Relaxed structures from a DFT study of Li on Hf's site in HfO2 (Pca21)

They can include metastable forms and reference structures, such as a clean host or a free molecule. Learned potentials proposed many of the starting structures, and made any amorphous part.

A periodic cell (Hf31LiO64, charge +3), relaxed in r2SCAN with forces of up to 0.36 eV/Å left:
96
Lattice="10.4923 0 0 5.2462 -10.0601 0 5.2462 0 -10.1175" pbc="T T T"
Hf 16.042 -3.932 -10.097
Hf 15.881 -8.751 -10.006
O 11.47 -7.567 -9.956
Hf 18.555 -6.184 -10.03
Hf 13.388 -6.01 -10.045
Hf 7.941 -1.291 -9.984
Hf 13.188 -1.105 -10.023
O 14.568 -9.911 -8.926
O 9.325 -4.775 -8.859
O 19.685 -9.896 -8.837
O 17.185 -5.215 -8.842
O 11.959 -5.131 -8.819
O 14.588 -4.865 -8.841
O 6.714 -0.177 -8.779
O 11.883 -0.118 -8.842
O 11.263 -7.723 -8.502
O 13.894 -7.264 -8.45
O 6.048 -2.801 -8.386
O 11.271 -2.781 -8.385
O 13.908 -2.237 -8.411
O 16.507 -7.834 -8.264
O 8.614 -7.13 -8.253
O 8.643 -2.168 -8.211
Hf 5.099 -1.102 -7.666
Hf 13.015 -8.937 -7.64
Hf 18.282 -8.871 -7.585
Hf 7.704 -3.815 -7.554
Hf 10.371 -1.15 -7.586
Hf 15.576 -6.207 -7.513
Hf 10.317 -6.056 -7.536
Hf 12.974 -3.795 -7.542
O 14.366 -9.843 -6.389
O 9.138 -9.854 -6.315
O 6.457 -5.2 -6.327
O 11.698 -5.159 -6.285
O 14.304 -4.874 -6.316
O 9.1 -4.784 -6.32
O 6.486 -0.164 -6.326
O 11.756 -0.164 -6.324
O 12.383 -7.828 -5.938
O 4.525 -2.193 -5.866
O 9.803 -7.187 -5.84
O 15.03 -7.21 -5.76
O 7.152 -2.849 -5.776
O 12.396 -2.812 -5.811
O 7.198 -7.9 -5.697
O 9.826 -2.105 -5.732
Hf 10.707 -8.866 -5.094
Hf 15.925 -8.889 -5.084
Hf 8.068 -6.179 -5.094
Hf 5.402 -3.833 -5.069
Hf 13.327 -1.191 -5.093
Hf 8.014 -1.138 -5.116
Hf 13.27 -6.216 -5.026
Hf 10.673 -3.8 -5.016
O 14.491 -9.82 -3.888
O 9.313 -9.877 -3.806
O 6.66 -5.24 -3.808
O 11.932 -5.206 -3.777
O 14.553 -4.858 -3.806
O 9.292 -4.838 -3.799
O 6.656 -0.206 -3.79
O 11.882 -0.241 -3.768
O 11.238 -7.822 -3.34
O 8.629 -7.162 -3.325
O 3.351 -2.221 -3.316
O 8.583 -2.222 -3.343
O 13.886 -7.221 -3.182
O 5.956 -2.877 -3.243
O 11.223 -2.885 -3.204
O 6.016 -7.941 -3.148
Hf 7.819 -8.894 -2.812
Hf 10.208 -1.177 -2.727
Hf 5.153 -6.188 -2.591
Hf 10.351 -6.173 -2.571
Hf 7.717 -3.866 -2.567
Hf 12.887 -8.891 -2.513
Hf 13.001 -3.894 -2.519
Hf 5.047 -1.239 -2.52
O 8.823 -0.063 -1.415
O 8.41 -9.933 -1.268
O 6.575 -5.273 -1.262
O 3.928 -5 -1.268
O 6.135 -0.003 -1.269
O 11.734 -5.327 -1.242
O 9.186 -4.706 -1.24
O 9.576 -7.272 -0.854
O 11.188 -0.955 -0.916
O 7.229 -2.808 -0.793
O 12.5 -7.874 -0.657
O 2.068 -3.073 -0.656
O 4.534 -2.179 -0.736
O 10.121 -2.003 -0.682
O 4.927 -7.33 -0.543
Li 5.025 -9.298 -0.109
Hf 5.473 -3.823 -0.013

A periodic cell (Hf31LiO64, charge +2, atomic moments summing to 0.9 μB), relaxed in r2SCAN with forces of up to 0.27 eV/Å left:
96
Lattice="10.4923 0 0 5.2462 -10.0601 0 5.2462 0 -10.1175" pbc="T T T"
Hf 15.882 -8.823 -10.116
Hf 18.59 -6.231 -10.103
Hf 8.01 -0.953 -10.106
Hf 13.277 -6.113 -9.964
Hf 13.099 -1.122 -10.015
Hf 15.898 -4.07 -9.938
O 11.681 -7.648 -9.694
O 14.502 -9.833 -8.865
O 11.809 -0.126 -8.854
O 19.627 -9.938 -8.844
O 17.185 -5.242 -8.823
O 11.894 -5.114 -8.785
O 14.516 -4.958 -8.77
O 9.297 -4.784 -8.846
O 6.658 -0.223 -8.783
O 13.95 -2.342 -8.56
O 11.27 -2.744 -8.413
O 16.476 -7.861 -8.308
O 11.304 -7.755 -8.312
O 8.648 -7.179 -8.321
O 13.831 -7.246 -8.263
O 5.97 -2.903 -8.281
O 8.578 -2.154 -8.342
Hf 5.087 -1.12 -7.677
Hf 12.969 -8.964 -7.555
Hf 18.239 -8.884 -7.614
Hf 7.697 -3.796 -7.561
Hf 10.297 -1.174 -7.596
Hf 15.582 -6.276 -7.48
Hf 10.264 -6.066 -7.521
Hf 12.96 -3.819 -7.538
O 11.733 -0.183 -6.382
O 9.117 -9.867 -6.336
O 14.338 -9.884 -6.317
O 6.444 -5.215 -6.292
O 11.676 -5.183 -6.276
O 14.295 -4.869 -6.292
O 9.055 -4.832 -6.291
O 6.451 -0.194 -6.297
O 4.505 -2.224 -5.905
O 7.179 -7.885 -5.782
O 12.385 -7.884 -5.817
O 9.788 -7.208 -5.794
O 7.158 -2.852 -5.756
O 12.379 -2.826 -5.841
O 9.783 -2.184 -5.824
O 15.027 -7.221 -5.73
Hf 15.938 -8.903 -5.097
Hf 5.408 -3.852 -5.062
Hf 13.339 -1.207 -5.133
Hf 10.691 -8.877 -5.048
Hf 8.033 -6.216 -5.021
Hf 13.262 -6.225 -5.042
Hf 10.645 -3.827 -5.009
Hf 8.051 -1.196 -5.023
O 11.918 -0.222 -3.911
O 9.297 -9.918 -3.819
O 14.566 -9.841 -3.807
O 6.672 -5.208 -3.78
O 11.918 -5.232 -3.774
O 9.312 -4.886 -3.755
O 14.524 -4.86 -3.788
O 6.696 -0.198 -3.759
O 6.029 -7.899 -3.258
O 5.972 -2.846 -3.265
O 11.283 -2.831 -3.314
O 3.359 -2.207 -3.316
O 8.691 -2.247 -3.294
O 11.21 -7.894 -3.229
O 8.582 -7.218 -3.212
O 13.826 -7.24 -3.236
Hf 7.749 -9.011 -2.708
Hf 5.089 -6.246 -2.557
Hf 12.974 -3.904 -2.604
Hf 10.439 -1.089 -2.614
Hf 12.975 -8.951 -2.482
Hf 10.32 -6.222 -2.5
Hf 7.719 -3.858 -2.542
Hf 5.079 -1.203 -2.52
O 1.338 -0.043 -1.383
O 9.077 -9.741 -1.272
O 8.962 -0.245 -1.348
O 6.475 -5.314 -1.216
O 11.719 -5.207 -1.232
O 3.825 -4.81 -1.247
O 9.088 -4.737 -1.173
O 6.355 -0.153 -1.235
O 4.481 -7.295 -0.851
O 7.147 -2.83 -0.801
O 12.185 -2.67 -0.775
O 10.724 -2.276 -0.817
O 4.392 -2.174 -0.758
O 12.395 -7.884 -0.715
O 9.624 -7.178 -0.701
Li 5.124 -9.125 -0.133
Hf 5.414 -3.824 -0.022

A periodic cell (Hf63LiO128, charge +2, atomic moments summing to 0.9 μB), relaxed in r2SCAN with forces of up to 0.10 eV/Å left:
192
Lattice="0 10.0601 10.1175 0 10.0601 -10.1175 -10.4923 10.0601 0" pbc="T T T"
O -3.844 14.929 -8.866
O -6.466 15.29 -8.856
O -1.353 10.195 -8.825
O -9.079 19.902 -8.781
O -1.878 12.961 -8.306
O -7.17 17.968 -8.334
Hf -0.169 8.936 -7.652
Hf -2.76 11.263 -7.601
Hf -5.428 13.938 -7.582
Hf -8.032 16.311 -7.554
O -1.4 10.266 -6.319
O -4.051 14.917 -6.324
O -6.671 15.281 -6.312
O -9.3 19.95 -6.313
O -0.745 7.874 -5.849
O -3.322 12.244 -5.766
O -5.962 12.922 -5.779
O -0.714 12.927 -5.813
O -8.584 17.272 -5.755
O -3.345 17.282 -5.782
O -5.972 17.938 -5.792
O -8.607 22.307 -5.814
Hf -2.446 8.899 -5.068
Hf -5.05 11.255 -5.079
Hf -7.71 13.928 -5.051
Hf -10.345 16.283 -5.058
Hf -10.338 21.301 -5.055
Hf -2.461 13.92 -5.037
Hf -5.081 16.268 -5.047
Hf -7.709 18.949 -5.04
O -1.215 5.208 -3.783
O -3.844 9.877 -3.803
O -6.46 10.225 -3.836
O -1.22 10.248 -3.795
O -9.08 14.917 -3.788
O -3.836 14.909 -3.791
O -6.455 15.273 -3.785
O -1.195 15.257 -3.769
O -9.085 19.948 -3.793
O -3.799 19.927 -3.761
O -6.449 20.305 -3.793
O -9.073 24.958 -3.789
O -1.923 7.876 -3.275
O -4.522 17.282 -3.254
O -1.815 17.899 -3.291
O -9.799 22.316 -3.255
O -7.164 22.979 -3.261
O -4.566 12.242 -3.248
O -7.181 12.925 -3.226
O -1.921 12.917 -3.24
O -9.799 17.27 -3.245
O -7.165 17.941 -3.244
Hf -7.987 11.13 -2.706
Hf -0.162 3.831 -2.549
Hf -2.794 6.205 -2.511
Hf -5.422 8.866 -2.527
Hf -0.19 8.889 -2.527
Hf -2.817 11.231 -2.544
Hf -5.452 13.925 -2.511
Hf -0.176 13.915 -2.501
Hf -8.046 16.261 -2.532
Hf -2.784 16.279 -2.545
Hf -5.428 18.955 -2.521
Hf -8.058 21.305 -2.53
O -1.407 5.214 -1.251
O -4.057 9.871 -1.267
O -1.443 10.266 -1.269
O -6.627 10.358 -1.291
O -6.644 15.331 -1.252
O -9.314 19.942 -1.275
O -1.513 19.894 -1.335
O -6.709 20.322 -1.266
O -9.255 14.811 -1.229
O -4.048 14.896 -1.25
O -1.425 15.33 -1.198
O -4.128 19.991 -1.236
O -9.281 25.02 -1.245
O -0.743 2.758 -0.824
O -6.111 7.89 -0.752
O -3.27 17.299 -0.778
O -8.823 27.532 -0.768
O -10.278 27.915 -0.813
O -3.392 7.237 -0.742
O -0.741 7.887 -0.73
O -3.389 12.26 -0.745
O -6.137 12.897 -0.705
O -0.728 12.944 -0.703
O -8.593 17.252 -0.733
O -5.945 17.97 -0.712
O -8.602 22.321 -0.732
O -3.287 22.271 -0.688
O -5.957 23.017 -0.742
Li -0.104 0.94 -0.11
Hf -2.449 3.858 0.021
Hf -5.111 6.226 -0.008
Hf -2.474 8.9 0.001
Hf -7.72 9.114 0.013
Hf -5.071 11.262 -0.013
Hf -2.483 13.897 0.027
Hf -10.325 16.282 -0.008
Hf -5.042 16.295 -0.016
Hf -7.72 18.953 -0.011
Hf -10.34 21.296 -0.003
Hf -5.128 21.346 0.014
Hf -7.692 23.981 -0.006
Hf -7.668 14.051 0.133
Hf -2.626 19.017 0.111
Hf -10.371 26.117 0.19
O -9.281 12.491 0.41
O -9.091 19.95 1.229
O -6.486 20.326 1.25
O -1.228 5.272 1.268
O -3.871 9.883 1.258
O -6.475 10.296 1.254
O -1.233 10.255 1.25
O -3.831 14.936 1.28
O -9.096 14.993 1.324
O -1.231 15.157 1.345
O -6.45 15.308 1.266
O -3.926 19.989 1.288
O -9.072 24.935 1.286
O -1.796 17.787 1.578
O -4.478 17.339 1.746
O -4.561 7.219 1.793
O -1.949 7.91 1.804
O -4.546 12.259 1.785
O -9.672 12.383 1.789
O -1.938 12.873 1.823
O -9.799 17.309 1.786
O -7.165 17.967 1.803
O -9.8 22.28 1.819
O -4.522 22.337 1.806
O -7.155 22.975 1.779
O -9.777 27.28 1.846
O -7.155 12.948 1.869
Hf -2.831 6.236 2.526
Hf -5.438 8.881 2.539
Hf -0.19 8.906 2.508
Hf -2.824 11.216 2.541
Hf -5.433 18.972 2.519
Hf -8.044 21.296 2.505
Hf -0.23 3.995 2.576
Hf -8.017 11.192 2.553
Hf -0.182 13.848 2.615
Hf -5.416 13.911 2.564
Hf -8.057 16.319 2.567
Hf -2.788 16.267 2.552
O -9.279 19.942 3.74
O -1.444 5.252 3.809
O -4.053 9.872 3.81
O -6.666 10.245 3.796
O -1.421 10.259 3.791
O -9.313 14.942 3.83
O -4.051 14.914 3.809
O -6.677 15.277 3.794
O -1.444 15.262 3.825
O -4.022 19.945 3.778
O -6.649 20.32 3.77
O -9.302 24.968 3.811
O -0.706 7.906 4.312
O -3.342 12.244 4.336
O -8.595 17.276 4.325
O -3.35 17.29 4.298
O -5.958 17.931 4.29
O -8.579 22.304 4.32
O -5.952 12.914 4.363
O -0.724 12.916 4.381
Hf -7.711 13.904 5.044
Hf -7.671 18.922 4.988
Hf -10.319 21.294 5.015
Hf -2.441 8.879 5.073
Hf -5.056 11.237 5.093
Hf -2.475 13.915 5.096
Hf -10.35 16.302 5.091
Hf -5.076 16.271 5.058
O -9.077 19.915 6.207
O -1.182 10.293 6.312
O -3.841 14.915 6.331
O -6.467 15.287 6.313
O -9.725 17.299 6.807
O -7.158 17.945 6.817
O -4.512 12.233 6.891
O -1.911 12.896 6.901
O -4.545 17.271 6.855
O -9.721 22.285 6.854
Hf -0.062 8.985 7.503
Hf -8.032 16.234 7.499
Hf -2.761 11.184 7.644
Hf -5.414 13.915 7.573
O -9.14 20.086 8.738
O -6.705 15.33 8.85
O -4.061 14.912 8.852

A periodic cell (Hf63LiO128, charge +3), relaxed in r2SCAN with forces of up to 0.17 eV/Å left:
192
Lattice="0 10.0601 10.1175 0 10.0601 -10.1175 -10.4923 10.0601 0" pbc="T T T"
O -3.855 14.94 -8.853
O -6.465 15.288 -8.855
O -1.356 10.179 -8.809
O -9.089 19.925 -8.809
O -1.92 12.985 -8.253
O -7.173 17.966 -8.342
Hf -0.176 8.92 -7.64
Hf -2.764 11.258 -7.589
Hf -5.439 13.933 -7.571
Hf -8.033 16.307 -7.558
O -1.407 10.261 -6.308
O -4.058 14.921 -6.32
O -6.677 15.277 -6.311
O -9.307 19.954 -6.326
O -0.75 7.867 -5.853
O -8.647 22.339 -5.892
O -3.331 12.238 -5.76
O -5.967 12.916 -5.781
O -0.722 12.927 -5.808
O -8.587 17.272 -5.754
O -3.349 17.289 -5.776
O -5.975 17.939 -5.796
Hf -2.452 8.89 -5.06
Hf -5.05 11.247 -5.077
Hf -7.706 13.918 -5.055
Hf -10.346 16.285 -5.066
Hf -10.348 21.296 -5.057
Hf -2.469 13.914 -5.034
Hf -5.085 16.272 -5.043
Hf -7.708 18.952 -5.048
O -1.19 5.207 -3.763
O -3.844 9.869 -3.798
O -6.455 10.215 -3.839
O -1.219 10.237 -3.79
O -9.087 14.902 -3.785
O -3.84 14.905 -3.79
O -6.462 15.274 -3.787
O -1.197 15.251 -3.762
O -3.802 19.921 -3.763
O -9.084 19.951 -3.805
O -6.444 20.307 -3.803
O -9.07 24.955 -3.791
O -1.918 7.855 -3.277
O -9.785 17.267 -3.252
O -1.809 17.897 -3.293
O -9.787 22.318 -3.275
O -7.15 22.966 -3.28
O -4.561 12.233 -3.246
O -7.172 12.923 -3.233
O -1.919 12.908 -3.239
O -4.519 17.278 -3.25
O -7.155 17.953 -3.248
Hf -7.972 11.124 -2.709
Hf -0.093 3.859 -2.572
Hf -2.778 6.184 -2.487
Hf -5.413 8.857 -2.534
Hf -0.19 8.88 -2.528
Hf -2.813 11.225 -2.537
Hf -5.438 13.923 -2.521
Hf -0.173 13.908 -2.501
Hf -8.034 16.281 -2.542
Hf -2.777 16.272 -2.547
Hf -5.417 18.96 -2.523
Hf -8.054 21.3 -2.534
O -4.054 9.858 -1.262
O -1.438 10.247 -1.267
O -6.617 10.355 -1.293
O -4.032 14.89 -1.25
O -6.611 15.358 -1.261
O -9.311 19.933 -1.279
O -1.491 19.887 -1.322
O -6.7 20.322 -1.274
O -1.389 5.069 -1.228
O -9.215 14.834 -1.243
O -1.42 15.326 -1.191
O -4.112 20.007 -1.238
O -9.279 25.012 -1.246
O -0.755 7.841 -0.75
O -6.101 7.886 -0.757
O -3.261 17.302 -0.783
O -8.818 27.522 -0.766
O -10.27 27.916 -0.81
O -3.374 7.212 -0.727
O -3.388 12.251 -0.739
O -6.138 12.906 -0.722
O -0.728 12.932 -0.708
O -8.584 17.25 -0.73
O -5.932 17.98 -0.709
O -8.596 22.316 -0.738
O -3.175 22.266 -0.664
O -5.937 23.011 -0.742
O -0.319 2.69 -0.533
Li -0.068 0.671 -0.079
Hf -5.123 6.233 -0.006
Hf -2.477 8.896 0.003
Hf -7.708 9.101 0.008
Hf -5.074 11.262 -0.015
Hf -2.478 13.89 0.029
Hf -10.313 16.274 0.006
Hf -5.013 16.307 -0.021
Hf -7.71 18.956 -0.015
Hf -10.336 21.29 -0.005
Hf -5.115 21.342 0.019
Hf -7.692 23.977 -0.006
Hf -2.511 3.886 0.108
Hf -7.627 14.114 0.094
Hf -2.624 19.013 0.119
O -9.538 12.57 0.21
Hf -10.37 26.113 0.191
O -1.23 10.248 1.247
O -6.476 10.289 1.249
O -9.086 19.947 1.227
O -6.478 20.329 1.243
O -1.235 5.279 1.286
O -3.871 9.884 1.257
O -3.829 14.929 1.282
O -9.09 14.977 1.313
O -6.441 15.317 1.259
O -3.926 19.987 1.293
O -9.068 24.932 1.287
O -1.224 15.147 1.355
O -9.794 12.378 1.639
O -1.794 17.77 1.573
O -4.467 17.339 1.746
O -4.563 7.224 1.794
O -1.948 7.915 1.81
O -4.56 12.256 1.792
O -7.206 12.925 1.778
O -1.939 12.867 1.831
O -9.801 17.303 1.78
O -7.165 17.967 1.805
O -9.801 22.274 1.82
O -4.519 22.348 1.791
O -7.157 22.973 1.781
O -9.776 27.281 1.848
Hf -2.832 6.255 2.548
Hf -5.441 8.884 2.537
Hf -0.187 8.908 2.509
Hf -8.028 11.193 2.54
Hf -2.825 11.214 2.543
Hf -5.431 18.966 2.519
Hf -8.043 21.291 2.505
Hf -0.237 3.999 2.6
Hf -0.182 13.837 2.625
Hf -5.426 13.907 2.559
Hf -8.061 16.321 2.568
Hf -2.786 16.252 2.557
O -9.277 19.938 3.74
O -1.451 5.255 3.823
O -4.06 9.877 3.81
O -6.683 10.247 3.78
O -1.418 10.261 3.79
O -4.064 14.897 3.814
O -9.325 14.952 3.829
O -1.453 15.248 3.844
O -6.692 15.259 3.784
O -4.024 19.939 3.783
O -6.648 20.311 3.767
O -9.306 24.968 3.813
O -0.707 7.907 4.311
O -5.975 12.892 4.329
O -8.599 17.275 4.321
O -3.349 17.279 4.3
O -5.956 17.916 4.289
O -8.581 22.298 4.322
O -3.333 12.241 4.354
O -0.717 12.914 4.407
Hf -7.719 13.901 5.039
Hf -7.667 18.915 4.987
Hf -10.312 21.285 5.02
Hf -2.438 8.884 5.075
Hf -5.055 11.239 5.092
Hf -2.461 13.899 5.126
Hf -10.358 16.305 5.098
Hf -5.069 16.266 5.065
O -9.073 19.909 6.207
O -1.183 10.292 6.315
O -3.821 14.908 6.348
O -6.462 15.277 6.307
O -9.721 17.293 6.81
O -7.149 17.935 6.814
O -4.484 12.24 6.892
O -4.527 17.253 6.868
O -9.708 22.279 6.875
O -1.848 12.894 6.983
Hf -0.057 8.974 7.497
Hf -8.03 16.229 7.499
Hf -2.749 11.176 7.641
Hf -5.41 13.914 7.576
O -9.125 20.075 8.736
O -6.705 15.323 8.847
O -4.069 14.907 8.871

A periodic cell (Hf31LiO64, charge +3), relaxed in HSE06 with forces of up to 0.14 eV/Å left:
96
Lattice="10.4923 0 0 5.2462 -10.0601 0 5.2462 0 -10.1175" pbc="T T T"
Hf 8.018 -0.96 -10.115
Hf 18.528 -6.2 -10.008
Hf 13.305 -6.065 -10.013
Hf 13.094 -1.119 -10.02
O 11.4 -7.553 -9.913
Hf 15.884 -4.03 -9.927
O 14.5 -9.831 -8.879
O 11.8 -0.124 -8.855
O 19.618 -9.945 -8.836
O 17.179 -5.224 -8.813
O 11.896 -5.128 -8.793
O 14.517 -4.964 -8.759
O 9.294 -4.78 -8.825
O 6.636 -0.193 -8.82
O 13.97 -2.366 -8.603
O 11.164 -7.751 -8.533
O 13.766 -7.263 -8.357
O 11.271 -2.748 -8.424
O 8.576 -2.137 -8.351
O 16.454 -7.854 -8.318
O 5.982 -2.898 -8.267
O 8.582 -7.135 -8.239
Hf 5.077 -1.129 -7.676
Hf 12.946 -8.954 -7.58
Hf 18.23 -8.881 -7.605
Hf 10.299 -1.165 -7.599
Hf 15.56 -6.282 -7.465
Hf 10.275 -6.076 -7.498
Hf 7.712 -3.779 -7.539
Hf 12.956 -3.815 -7.539
O 11.729 -0.178 -6.377
O 9.119 -9.864 -6.33
O 14.327 -9.87 -6.339
O 6.432 -5.216 -6.301
O 11.675 -5.173 -6.262
O 14.274 -4.89 -6.28
O 9.058 -4.829 -6.276
O 6.448 -0.188 -6.314
O 12.345 -7.852 -5.884
O 12.359 -2.817 -5.855
O 4.482 -2.232 -5.928
O 7.158 -7.889 -5.769
O 9.778 -7.205 -5.779
O 9.769 -2.174 -5.83
O 14.989 -7.228 -5.73
O 7.152 -2.856 -5.742
Hf 15.926 -8.904 -5.099
Hf 5.392 -3.846 -5.077
Hf 13.324 -1.207 -5.134
Hf 10.683 -8.884 -5.049
Hf 8.032 -6.222 -5.028
Hf 13.247 -6.238 -5.013
Hf 10.64 -3.811 -5.005
Hf 8.045 -1.18 -5.039
O 11.908 -0.216 -3.907
O 9.289 -9.923 -3.82
O 14.546 -9.838 -3.813
O 6.645 -5.223 -3.781
O 11.919 -5.224 -3.75
O 14.529 -4.858 -3.777
O 6.676 -0.199 -3.773
O 9.297 -4.875 -3.749
O 5.976 -2.855 -3.279
O 11.299 -2.84 -3.298
O 3.364 -2.215 -3.33
O 8.701 -2.225 -3.296
O 6.031 -7.907 -3.241
O 11.247 -7.878 -3.239
O 8.589 -7.207 -3.205
O 13.881 -7.23 -3.146
Hf 7.758 -9.003 -2.7
Hf 5.155 -6.212 -2.578
Hf 12.991 -3.91 -2.574
Hf 7.725 -3.836 -2.556
Hf 10.442 -1.092 -2.62
Hf 12.987 -8.96 -2.487
Hf 10.335 -6.21 -2.507
Hf 5.08 -1.211 -2.523
O 1.352 -0.035 -1.378
O 9.099 -9.756 -1.276
O 8.998 -0.228 -1.328
O 6.518 -5.29 -1.235
O 11.726 -5.193 -1.202
O 3.863 -4.965 -1.233
O 9.106 -4.71 -1.166
O 6.372 -0.141 -1.245
O 7.135 -2.821 -0.817
O 12.154 -2.655 -0.771
O 4.359 -2.233 -0.794
O 10.762 -2.248 -0.809
O 12.512 -7.905 -0.674
O 9.651 -7.164 -0.718
O 4.924 -7.372 -0.514
Li 5.158 -9.404 -0.093
Hf 10.644 -8.817 0
Hf 5.423 -3.83 -0.012

A periodic cell (Hf31LiO64, charge +2, net moment 1 μB), relaxed in HSE06 with forces of up to 0.18 eV/Å left:
96
Lattice="10.4923 0 0 5.2462 -10.0601 0 5.2462 0 -10.1175" pbc="T T T"
Hf 18.569 -6.218 -10.091
Hf 8.01 -0.956 -10.113
Hf 13.26 -6.136 -9.969
Hf 13.103 -1.117 -10.02
Hf 15.878 -4.064 -9.938
O 11.653 -7.64 -9.706
O 14.495 -9.83 -8.87
O 11.807 -0.129 -8.856
O 19.632 -9.932 -8.849
O 17.176 -5.245 -8.825
O 11.888 -5.115 -8.786
O 14.502 -4.963 -8.768
O 9.291 -4.789 -8.847
O 6.651 -0.227 -8.79
O 13.963 -2.344 -8.575
O 11.271 -2.749 -8.412
O 16.471 -7.867 -8.309
O 11.308 -7.759 -8.342
O 8.63 -7.165 -8.309
O 13.833 -7.242 -8.257
O 5.971 -2.913 -8.275
O 8.579 -2.151 -8.349
Hf 5.087 -1.124 -7.679
Hf 12.958 -8.955 -7.566
Hf 18.243 -8.88 -7.616
Hf 7.707 -3.798 -7.557
Hf 10.299 -1.171 -7.598
Hf 15.58 -6.276 -7.477
Hf 10.279 -6.087 -7.531
Hf 12.962 -3.818 -7.545
O 11.741 -0.186 -6.38
O 9.127 -9.866 -6.338
O 14.347 -9.877 -6.322
O 6.457 -5.215 -6.295
O 11.69 -5.189 -6.277
O 14.302 -4.868 -6.291
O 9.068 -4.832 -6.29
O 6.458 -0.196 -6.3
O 4.502 -2.221 -5.904
O 7.178 -7.89 -5.78
O 12.388 -7.89 -5.806
O 9.789 -7.207 -5.794
O 7.162 -2.856 -5.752
O 12.376 -2.831 -5.843
O 9.779 -2.178 -5.825
O 15.027 -7.206 -5.715
Hf 15.934 -8.901 -5.103
Hf 5.407 -3.85 -5.071
Hf 13.33 -1.204 -5.138
Hf 10.69 -8.88 -5.048
Hf 8.034 -6.215 -5.03
Hf 13.258 -6.227 -5.036
Hf 10.643 -3.828 -5.018
Hf 8.051 -1.186 -5.03
O 11.908 -0.218 -3.909
O 9.286 -9.918 -3.823
O 14.552 -9.836 -3.808
O 6.655 -5.216 -3.78
O 11.907 -5.231 -3.768
O 9.301 -4.879 -3.758
O 14.517 -4.852 -3.789
O 6.682 -0.201 -3.762
O 6.028 -7.902 -3.26
O 5.968 -2.853 -3.266
O 11.28 -2.835 -3.311
O 3.354 -2.201 -3.317
O 8.687 -2.234 -3.287
O 11.21 -7.896 -3.223
O 8.579 -7.208 -3.209
O 13.83 -7.221 -3.2
Hf 7.748 -9.002 -2.702
Hf 5.104 -6.233 -2.568
Hf 12.973 -3.901 -2.598
Hf 10.436 -1.086 -2.613
Hf 12.979 -8.949 -2.484
Hf 10.316 -6.22 -2.498
Hf 7.72 -3.856 -2.544
Hf 5.077 -1.204 -2.521
O 1.343 -0.041 -1.378
O 9.088 -9.746 -1.277
O 8.982 -0.224 -1.336
O 6.476 -5.312 -1.221
O 11.72 -5.202 -1.224
O 3.833 -4.833 -1.248
O 9.089 -4.745 -1.176
O 6.369 -0.151 -1.241
O 4.527 -7.333 -0.82
O 7.152 -2.831 -0.803
O 12.155 -2.663 -0.773
O 10.745 -2.269 -0.812
O 4.391 -2.182 -0.765
O 12.42 -7.891 -0.704
O 9.629 -7.179 -0.701
Li 5.141 -9.152 -0.114
Hf 10.639 -8.823 -0.001
Hf 5.415 -3.823 -0.021

A periodic cell (Hf31LiO64, charge +3), relaxed in DD-RSH-CAM with forces of up to 0.16 eV/Å left:
96
Lattice="10.4923 0 0 5.2462 -10.0601 0 5.2462 0 -10.1175" pbc="T T T"
Hf 15.885 -8.815 -10.11
Hf 8.015 -0.969 -10.105
Hf 18.525 -6.201 -10.001
Hf 13.307 -6.062 -10.003
Hf 13.088 -1.121 -10.011
O 11.408 -7.535 -9.908
Hf 15.888 -4.029 -9.922
O 14.503 -9.838 -8.875
O 11.802 -0.113 -8.85
O 19.615 -9.956 -8.826
O 17.189 -5.21 -8.813
O 11.909 -5.113 -8.792
O 14.529 -4.973 -8.757
O 9.304 -4.788 -8.823
O 6.642 -0.19 -8.811
O 13.973 -2.375 -8.612
O 11.173 -7.736 -8.538
O 13.772 -7.272 -8.364
O 11.279 -2.731 -8.437
O 8.585 -2.149 -8.362
O 16.458 -7.84 -8.333
O 5.99 -2.883 -8.281
O 8.583 -7.145 -8.246
Hf 5.075 -1.132 -7.668
Hf 12.947 -8.951 -7.572
Hf 18.225 -8.878 -7.597
Hf 10.298 -1.166 -7.592
Hf 15.559 -6.285 -7.457
Hf 10.27 -6.08 -7.491
Hf 7.71 -3.774 -7.534
Hf 12.958 -3.811 -7.533
O 11.712 -0.164 -6.372
O 9.104 -9.873 -6.321
O 14.313 -9.881 -6.335
O 6.416 -5.203 -6.299
O 11.66 -5.161 -6.262
O 14.259 -4.9 -6.278
O 9.043 -4.84 -6.275
O 6.433 -0.175 -6.31
O 12.332 -7.841 -5.892
O 12.346 -2.802 -5.869
O 4.468 -2.246 -5.941
O 7.141 -7.871 -5.784
O 9.767 -7.218 -5.792
O 7.139 -2.841 -5.755
O 9.755 -2.189 -5.841
O 14.975 -7.242 -5.742
Hf 15.924 -8.898 -5.09
Hf 5.389 -3.842 -5.071
Hf 13.32 -1.214 -5.125
Hf 10.681 -8.881 -5.04
Hf 8.031 -6.226 -5.022
Hf 13.245 -6.243 -5.008
Hf 10.637 -3.808 -4.999
Hf 8.044 -1.183 -5.029
O 11.916 -0.205 -3.903
O 9.295 -9.929 -3.81
O 14.557 -9.85 -3.81
O 6.65 -5.217 -3.776
O 11.928 -5.217 -3.751
O 14.536 -4.867 -3.775
O 6.683 -0.191 -3.769
O 9.304 -4.882 -3.746
O 11.259 -7.866 -3.251
O 5.989 -2.843 -3.292
O 11.313 -2.828 -3.314
O 3.379 -2.23 -3.343
O 8.71 -2.237 -3.306
O 6.045 -7.898 -3.246
O 8.606 -7.223 -3.227
O 13.896 -7.243 -3.158
Hf 7.766 -9.005 -2.693
Hf 5.159 -6.211 -2.573
Hf 12.992 -3.912 -2.573
Hf 10.448 -1.093 -2.616
Hf 12.987 -8.959 -2.482
Hf 10.335 -6.214 -2.503
Hf 7.726 -3.833 -2.549
Hf 5.081 -1.215 -2.512
O 1.353 -0.042 -1.379
O 9.096 -9.773 -1.269
O 8.991 -0.239 -1.328
O 6.516 -5.276 -1.233
O 11.718 -5.189 -1.202
O 3.857 -4.978 -1.235
O 9.102 -4.716 -1.16
O 6.367 -0.131 -1.241
O 7.126 -2.808 -0.829
O 12.159 -2.657 -0.781
O 10.775 -2.261 -0.823
O 4.358 -2.246 -0.803
O 12.503 -7.893 -0.687
O 9.639 -7.177 -0.733
O 4.944 -7.365 -0.506
Li 5.159 -9.397 -0.081
Hf 5.424 -3.829 -0.003
